First-principles data

crystal & space group & case & functional & remark & enthalpy of formation [eV/atom] & observed \\
\hline
intermetallic Ti$_{2}$Ga & P6$_{3}$/mmc & - & DFT-PBEsol & - & -0.44 & formation enthalpy -117 kJ/mol, or -0.4042 eV/atom (powder, 298 K, direct synthesis calorimetry) \\
CoPt$_{3}$Si$_{4}$ (cobalt platinum silicide) & I4mm & - & revTPSS & doubtful: it includes the strain energy of another functional's geometry & -0.61 & - \\
cubic barium stannate & - & started as R3m & DFT-PBE & doubtful: it includes the strain energy of another functional's geometry & -2.11 & - \\
SnBiSbTe$_{4}$ & I-4m2 & - & rSCAN & doubtful: it includes the strain energy of another functional's geometry & -0.09 & - \\
KYHf2O6 & P4/mmm & - & DFT-PBE & doubtful: it includes the strain energy of another functional's geometry & -3.10 & - \\
niobium phosphide & P6$_{3}$/mmc & - & DFT-r2SCAN & doubtful & -0.87 & - \\
MgHgTe$_{2}$ (magnesium mercury telluride) & Fd-3m & - & DFT-PBEsol & - & -0.37 & - \\
In₆TeSSe₄ & - & nanosheet & PBE+D3(BJ) & doubtful: a label or description may not fit the structure that was computed & -0.39 & - \\
Ag$_{5}$LiF$_{6}$ (silver lithium fluoride) & P-3m1 & - & DFT-PBE & - & -1.26 & - \\
WReS4 & P-6m2 & - & MACE-MPA-0 (machine-learned potential) & doubtful: it includes the strain energy of another functional's geometry & -0.57 & - \\
GaTaO4 & I41/amd & - & DFT-r2SCAN & - & -2.57 & - \\
Li$_{4}$Fe$_{3}$NiO$_{8}$ (lithium iron nickel oxide) & R-3m & - & DFT-PBEsol & - & -1.58 & - \\